{"compound": "monoclinic Cd3Zn3TeS3Se2", "space_group": "Cm", "method": "r2SCAN+D3(BJ)", "remark": "doubtful: it includes the strain energy of another functional's geometry", "formation energy [eV/atom]": -0.79}
{"compound": "Cu4O3", "space_group": "I41/amd", "measured": "Cu4O3 (I41/amd): band gap 1.34 eV (film, UV-visible transmission)", "method": "PBEsol+DMFT", "calculated energy gap [eV]": 1.81}